Calculated properties

1. MgLi2Br4 (Cmmm, orthorhombic): DD-r2SCANH calculated largest energy gap near the Fermi level 7.470 eV, calculated E_gap (HOMO-LUMO) 7.470 eV
2. Hg2InAlCl4 (Cm): HSE06 calculated largest energy gap near the Fermi level 1.532 eV, calculated E_gap (HOMO-LUMO) 1.532 eV
3. As2Se5 (Fdd2, orthorhombic), P-for-Se substitution (PSe) (next to 1 As and 1 Se), 1 in 20: HSE06 (remark: doubtful) calculated largest energy gap near the Fermi level 1.503 eV, cell spin magnetic moment 1 Bohr magnetons, highest spin moment of any atom 0.330 Bohr magnetons
4. MgO (Fm-3m), Ga substituting for Mg, 3.7% Ga: vdW-DF-cx calculated largest energy gap near the Fermi level 3.581 eV, calculated E_gap (HOMO-LUMO) 0.000 eV; vs experiment: undoped MgO (Fm-3m): band gap = 7.8 eV